Computed values

At the a Pourbaix diagram (r2SCAN, with tabulated energies of ions and oxides) level, spinel Co2O4Zn (pH: 14, window: concentration) shows a largest thermodynamic driving force for aqueous decomposition at pH 14 over the 0.6 to 1.5 V potential window of 0.00 eV per atom, a peak proportion of atoms other than oxygen and hydrogen passing into solution or the gas phase in the 0.6 to 1.5 V window at pH 14 of 0.0 %, a Pilling–Bedworth ratio for the O-containing solids formed at the material's least stable point from 0.6 to 1.5 V at pH 14 of 0.0 and a log10 of its highest solubility in mol/kg at pH 14 from 0.6 to 1.5 V of -6.